Calculated properties

r2SCAN run on BaLaI₅ in C2/c finished: energy of formation = -2.0 eV/atom
PBEsol run on Ag₃SO₄F in P4̄3m finished: hole mass (harmonic mean over directions) = 1.321 m_e, shear modulus (Hill average) = 3.47 GPa, Young's modulus (Hill average) = 10.26 GPa, elastic constant C11 = 79.89 GPa, elastic constant C12 = 71.91 GPa
MACE-MPA-0 (machine-learned potential) run on ScSbSe in P4/nmm finished: lowest optical phonon at the zone centre (negative if imaginary) = 54.05 cm⁻¹
r2SCAN run on ordered InTe₀.₅S₂.₅ in P1 (remark: doubtful: two programs disagree under PBEsol) finished: lattice constant a = 6.741 Å
RS-DDH run on In2Al3As3P2 in R3m finished: calculated band gap = 2.1 eV
BEEF-vdW run on WGe₂ (tungsten digermanide) in I4/mmm, +0.75% [100] uniaxial strain finished: volume = 16 Å³/atom
HSE06 run on WTi₅C₃N₃ in P4mm finished: density of states within about 0.4 eV of the Fermi level = 0.240 states/eV per atom
r2SCAN run on Ti₈Mo₂CuNi in I4/mmm finished: density of states within about 0.4 eV of the Fermi level = 1.365 states/eV per atom
r²SCAN+D3(BJ) run on ScBrI₂ in C2/m, under 1.5 GPa finished: calculated band gap = 1.5 eV
r²SCAN+rVV10 run on GeSc₂Te₄ in R3̄m finished: volume = 29 Å³/atom
PET-OMat-S (machine-learned potential) run on Sc3Pd2Mg in P4/mmm finished: volume = 20 Å³/atom
EAM (force field) run on Ta₂Co in I4/mcm, +2% (110) biaxial strain, out-of-plane dimension fixed (remark: without LO-TO splitting) finished: top optical phonon = 278 cm-1
BEEF-vdW run on tau-manganese aluminum in P4/mmm, uniaxially strained by +1% along [100], zero transverse strain finished: lowest optical phonon at the zone centre (negative if imaginary) = 279.1 cm⁻¹
r²SCAN+rVV10 run on MgZrMn₄ in F4̄3m finished: energy of formation = 0.2 eV/atom
HSE03 run on Nb₃Mo in Immm finished: volume = 17 Å³/atom
MACE-MPA-0 (machine-learned potential) run on Ru₃P₂ in P3̄m1 finished: volume = 14 Å³/atom
SG4 run on CaY₂SbN in P4/mmm finished: energy of formation = -1.1 eV/atom
r2SCAN run on NbPt₃ in P4/mmm, same cell size and shape as MoPt₃ finished: resistivity times mean free path, ρλ (in the basal plane) = 5.086 10⁻¹⁶ Ω m², resistivity times mean free path, ρλ (along c) = 11.33 10⁻¹⁶ Ω m²
rev-vdW-DF2 run on HgGaCl in P3m1 finished: bulk modulus = 15 GPa
LDA run on ScNiGe in P-62m (remark: doubtful: it includes the strain energy of another functional's geometry) finished: energy of formation = -0.8 eV/atom
r2SCAN run on ordered Sn₀.₂₅Si₀.₇₅ in P3̄m1, under 4.5 GPa finished: lattice constant a = 3.953 Å, lattice constant c = 13.16 Å, density = 3.784 g/cm³, mean distance to the nearest neighbour = 2.380 Å, shortest distance from Sn to its first shell of neighbours = 2.489 Å, longest distance from Sn to its first shell of neighbours = 2.560 Å
r2SCAN run on ordered Al₀.₂₅Ga₀.₇₅O in C2 finished: mean distance from Ga to its 4 nearest neighbours = 2.030 Å, mean distance from Al to its 4 nearest neighbours = 1.886 Å
LDA run on GaSnSe₃ in P3̄1m, (0001)-plane biaxial strain: +1.5% finished: volume = 25 Å³/atom
HSE06 run on Sr₂CaZn₂P₄ in C2/m finished: hole mass (harmonic mean over directions) = 0.352 m_e, energy of mixing from Sr3Zn2P4 and Ca3Zn2P4 in the C2/m structure = -10.63 meV/atom
vdW-DF-cx run on NbIrGe in P-6m2 finished: volume = 15 Å³/atom; vs experimental value: NbIrGe (Pnma): volume = 15.52 Å³/atom (diffraction)
r2SCAN run on Sc3InN4 in Pmmm finished: volume = 12 Å³/atom
PBEsol run on TaRu5 in P4/mmm finished: density of states within about 0.2 eV of the Fermi level = 0.970 states/eV per atom, Drude plasma energy (mean over directions) = 7.160 eV, Drude plasma energy (in the basal plane) = 7.925 eV, Drude plasma energy (along c) = 5.308 eV, resistivity times mean free path, ρλ (mean over directions) = 5.757 10⁻¹⁶ Ω m², resistivity times mean free path, ρλ (in the basal plane) = 4.591 10⁻¹⁶ Ω m²
r²SCAN+SOC run on Sc₂Pd₃In₂ in R3̄m finished: density of states within about 0.2 eV of the Fermi level = 0.381 states/eV per atom
PBEsol run on InAlB₂P₄ in Pmm2 finished: lowest optical phonon at the zone centre (negative if imaginary) = 82.97 cm⁻¹
PET-OMat-S (machine-learned potential) run on Li₂GeSiS₄ in Fmm2 finished: volume = 21 Å³/atom
LDA run on ordered GaTe₀.₅Se₀.₅ in P6̄m2 finished: volume = 26 Å³/atom
PBEsol run on BaAgSi in P6₃/mmc (remark: without LO-TO splitting) finished: top optical phonon = 261 cm-1